DFT results

SevenNet-l3i5 (machine-learned potential) run on FePtPd6 (P4/mmm) finished: lowest optical phonon at the zone centre (negative if imaginary) = -43.97 cm⁻¹
PBE run on Co5Pd3Si2Ge2 (Pmm2), at 3 GPa finished: volume = 12.4 Å³/atom
rigid-ion Morse (force field) run on MnZnTi2O6 (R3) finished: bulk modulus = 152 GPa
PBE0@PBE run on tetragonal Hf₂PbCaO₆ (P4mm, No. 99) finished: calculated band gap = 5.00 eV
GFN1-xTB (tight binding) run on rhombohedral Al₅P₃As₂ (R3m, No. 160) finished: lowest optical phonon at the zone centre (negative if imaginary) = 46.09 cm⁻¹
LAK run on ReVS2Se2 (P3m1) finished: density of states within about 0.2 eV of the Fermi level = 0.746 states/eV per atom
PBE+D3(BJ) run on WMoS2Se2 (Pm) finished: calculated band gap = 0.85 eV; vs measured: WMoS2Se2 (alloy, P63/mmc): optical gap = 1.74 eV (nanostructure, UV-Vis absorbance)
PET-MAD-S 1.6 (machine-learned potential) run on trigonal Al₂InScN₄ (P3m1, No. 156), -2.25% isotropic strain within the (112̄0) plane finished: volume = 12.3 Å³/atom
PBEsol run on trigonal PbSi₇C₈ (P3m1, No. 156) finished: volume = 11.2 Å³/atom
PBE run on chalcopyrite AgAlSe2 (I-42d), -3% biaxial strain in the (110) plane finished: lowest optical phonon at the zone centre (negative if imaginary) = 16.79 cm⁻¹
r²SCAN run on orthorhombic Ti₃SrBa₂O₉ (Amm2, No. 38) finished: volume = 12.6 Å³/atom
r²SCAN run on trigonal Hg₂MgS₃ (P3m1, No. 156) finished: lowest optical phonon at the zone centre (negative if imaginary) = 22.81 cm⁻¹